{"compound": "Lu2HfO4Br2", "space_group": "I4/mmm", "method": "PBE", "formation energy [eV per atom]": -2.99}
{"compound": "Ca3Pt2Au2", "space_group": "R3", "method": "r2SCAN", "formation energy [eV per atom]": -0.86}
{"compound": "SrWO4", "space_group": "Cmcm", "lab value": "SrWO4 (I41/a): formation enthalpy -1639 kJ/mol, or -2.832 eV/atom (298 K, Barin's thermochemical tables)", "method": "PBE", "formation energy [eV per atom]": -2.64}
{"compound": "Sr3ZnSb2O9", "space_group": "P-3m1", "method": "r²SCANh", "formation energy [eV per atom]": -2.33}
{"compound": "K6BiH2Br", "space_group": "Fm-3m", "method": "r²SCAN+rVV10", "formation energy [eV per atom]": -0.70}
{"compound": "PmO(NO3)", "space_group": "Pmmn", "method": "rev-vdW-DF2", "formation energy [eV per atom]": -1.75}
{"compound": "SrO2", "space_group": "Pa-3", "lab value": "SrO2 (I4/mmm): formation enthalpy -153.6 kcal/mol (298 K)", "method": "HSE06", "formation energy [eV per atom]": -1.85}
{"compound": "Lu3O3(BO3)", "space_group": "Pnma", "method": "r2SCAN", "formation energy [eV per atom]": -3.54}
{"compound": "Y6Ni2Pb", "space_group": "Immm", "method": "r2SCAN", "formation energy [eV per atom]": -0.37}
{"compound": "RbIn(SeO4)2", "space_group": "R-3", "method": "HSE06", "formation energy [eV per atom]": -1.12}
{"compound": "VWC2", "space_group": "P63/mmc", "method": "r2SCAN", "formation energy [eV per atom]": -0.22}
{"compound": "NSO3F3", "space_group": "R3", "method": "r²SCAN+D4", "formation energy [eV per atom]": -0.94}
{"compound": "USi3O9", "space_group": "P-6c2", "method": "r²SCAN+rVV10", "formation energy [eV per atom]": -3.01}
{"compound": "RaSr2Br6", "space_group": "P-3m1", "method": "r²SCAN+rVV10", "formation energy [eV per atom]": -2.42}
{"compound": "H4P3O2Br7", "space_group": "P1", "method": "r²SCAN+rVV10", "formation energy [eV per atom]": -0.57}
{"compound": "Tl3YI6", "space_group": "R3", "method": "r²SCAN+rVV10", "formation energy [eV per atom]": -1.04}
{"compound": "Rb2CeO3", "space_group": "C2/m", "method": "r²SCAN+rVV10", "formation energy [eV per atom]": -2.61}
{"compound": "ordered AgFeTe0.5Se1.5", "space_group": "C2", "method": "HSE06", "formation energy [eV per atom]": -0.35}
{"compound": "CaYSnN3", "space_group": "P3m1", "method": "r2SCAN", "formation energy [eV per atom]": -0.99}
{"compound": "CsSnBr3", "space_group": "P212121", "system": "no spin", "method": "HSEsol", "formation energy [eV per atom]": -1.30}
{"compound": "CuV4Te4", "space_group": "I4/m", "method": "PBEsol", "formation energy [eV per atom]": -0.20}
{"compound": "Pb2LaF7", "space_group": "R-3m", "method": "r²SCAN+rVV10", "formation energy [eV per atom]": -3.34}
{"compound": "RbCr2F6", "space_group": "P4122", "method": "r²SCAN+U", "formation energy [eV per atom]": -2.96}
{"compound": "BaNiF4", "space_group": "Cmc21", "method": "r²SCAN+rVV10", "formation energy [eV per atom]": -3.28}
{"compound": "Mn6Ir2N", "space_group": "P4/mmm", "method": "PBE", "formation energy [eV per atom]": -0.23}
{"compound": "tetragonal NaNbO3", "space_group": "P4/mbm", "lab value": "NaNbO3 (orthorhombic perovskite, Pbcm): formation enthalpy -1299 kJ/mol (powder, 298 K, oxide melt solution calorimetry with thermochemical cycle)", "method": "r2SCAN", "formation energy [eV per atom]": -2.73}
{"compound": "NaPt4As2", "space_group": "P42/mnm", "method": "r2SCAN", "formation energy [eV per atom]": -0.37}
{"compound": "Ba4Zn3Ga5", "space_group": "P-6m2", "method": "r2SCAN", "formation energy [eV per atom]": -0.42}
{"compound": "ordered Ba0.25Ca0.75B4O7", "space_group": "Pm", "method": "r2SCAN", "formation energy [eV per atom]": -2.79}
{"compound": "K4EuSi2Te6", "space_group": "R3", "method": "PBE", "formation energy [eV per atom]": -0.87}
{"compound": "MgMn2CrN4", "space_group": "Pmn21", "method": "r2SCAN", "formation energy [eV per atom]": -0.64}
{"compound": "SrLa3Co2O8", "space_group": "Cm", "method": "PBE+U", "formation energy [eV per atom]": -2.82}